Calculated properties

GGA-PBEsol predicts that Sc3Co2Si3 [Cmcm] (at 10 GPa) has a longest distance from Si to its first shell of neighbours of 2.929 Å and a change in volume of -6.178 %.
GGA-PBE predicts that In2PSb [P-4m2] has a volume of 31.2 Å³ per atom.
GGA-PBEsol predicts that Ag5AsBr2 [R-3m] (at 1.5 GPa) has a change in volume of -2.951 %.
r2SCAN+D3(BJ) predicts that As4SeS [Pc] (at 2 GPa) has a density of states within about 0.4 eV of the Fermi level of 0.298 states/eV per atom.
DFT-LDA gives TaVSe5 [Pm] (biaxially strained by +2% in the (001) plane, cell otherwise fixed) (remark: doubtful: the gap is so narrow that the bands may be inverted) a mean electron mass of 1.74 electron masses.
MACE-MPA-0 (machine-learned potential) gives PbBi5 [P-62m] (at 3 GPa) a volume of 30.1 Å³ per atom.
DFT-LDA gives Sc2AlN3 [P-3m1] a calculated smallest direct gap of 1.736 eV.
As measured, unstrained BaTiO3 (R3m) has a volume of 12.85 Å³/atom (diffraction). CHGNet 0.3.0+D3(BJ) (machine-learned potential) predicts that rhombohedral BaTiO3 [R3m] (+1.6% strain applied along the [0001] axis) has a volume of 13.2 Å³ per atom.